Calculated properties

Y2MgCu2 (space group P4/mbm)
functional: DFT (r2SCAN)
volume: 22 Å³ per atom
measured: volume = 21.76 Å³/atom (diffraction)

Na3NdBr6 (space group R-3)
functional: r2SCAN+rVV10
volume: 31 Å³ per atom

Tb5Tl3 (space group I4/mcm)
functional: DFT (r2SCAN)
volume: 29 Å³ per atom
measured: Tb5Tl3 (P63/mcm): volume = 28.78 Å³/atom (diffraction)

Ag3SiS4 (space group I-42m)
functional: DFT (r2SCAN)
volume: 22 Å³ per atom

Sn(SO4)2 (space group C2/c)
functional: r2SCAN+rVV10
volume: 13 Å³ per atom

ScCuCd2 (space group I4/mmm)
functional: DFT (r2SCAN)
volume: 19 Å³ per atom

Ba4SnS5 (space group I4/m)
functional: r2SCAN+rVV10
volume: 31 Å³ per atom

Ca2InN (space group Cmcm)
functional: DFT (r2SCAN)
volume: 22 Å³ per atom
measured: volume = 22.16 Å³/atom (diffraction)

CsHgTl4 (space group P-6m2)
functional: DFT (r2SCAN)
volume: 35 Å³ per atom

CuGeSiP3 (space group Cm)
functional: r2SCAN+rVV10
volume: 18 Å³ per atom

Sr5Ge2Bi (space group I4/mcm)
functional: DFT (PBEsol)
volume: 33 Å³ per atom

Ba4P2O (space group Cmce)
functional: DFT (r2SCAN)
volume: 32 Å³ per atom

K2PdTe2 (space group Immm)
functional: DFT (r2SCAN)
volume: 33 Å³ per atom

Ra3BiO (space group Pm-3m)
functional: r2SCAN+rVV10
volume: 35 Å³ per atom

LiBC (space group P6_3/mmc)
functional: DFT (r2SCAN)
volume: 8 Å³ per atom

Hg4TeS3 (space group Pmn21)
functional: r2SCANh
volume: 28 Å³ per atom

Pb2PtO6 (space group Pnnm)
functional: DFT (r2SCAN)
volume: 14 Å³ per atom

HfTe2 (space group P-3m1)
functional: optB86b-vdW
volume: 30 Å³ per atom

Mn3SnH (space group Pm-3m)
functional: DFT (r2SCAN)
volume: 13 Å³ per atom

Zr8C4N3 (space group P4_332)
functional: r2SCAN+rVV10
volume: 13 Å³ per atom

Y4HfN5 (space group C2/m)
functional: DFT (r2SCAN)
volume: 14 Å³ per atom

YB6 (space group Pm-3m)
functional: DFT (PBEsol)
volume: 10 Å³ per atom

Y3CBi (space group Cmcm)
functional: DFT (r2SCAN)
volume: 24 Å³ per atom

InTeS2 (space group R-3m)
functional: r2SCAN+rVV10
volume: 25 Å³ per atom

Au3Cd (space group Pm-3m)
functional: DFT (r2SCAN)
volume: 18 Å³ per atom
measured: Au3Cd (P4/mmm): volume = 17.46 Å³/atom (diffraction)

MoO3 (space group Pbcn)
functional: hybrid DFT (HSE06)
volume: 14 Å³ per atom
measured: MoO3 (Pnma): volume = 12.69 Å³/atom (diffraction)

Y4Ga3Sn (space group Imm2)
functional: DFT (r2SCAN)
volume: 25 Å³ per atom

Sc2PdGe (space group P2_1/m)
functional: DFT (r2SCAN)
volume: 19 Å³ per atom

SrZnSbF (space group P4/nmm)
functional: DFT (r2SCAN)
volume: 22 Å³ per atom

Li2Ti3O6 (space group Fddd)
functional: DFT (r2SCAN)
volume: 9 Å³ per atom

KInBr4 (space group Pnna)
functional: hybrid DFT (HSE06)
volume: 39 Å³ per atom
measured: volume = 35.49 Å³/atom (diffraction)

Y3Pd2Si3 (space group Cmcm)
functional: DFT (r2SCAN)
volume: 20 Å³ per atom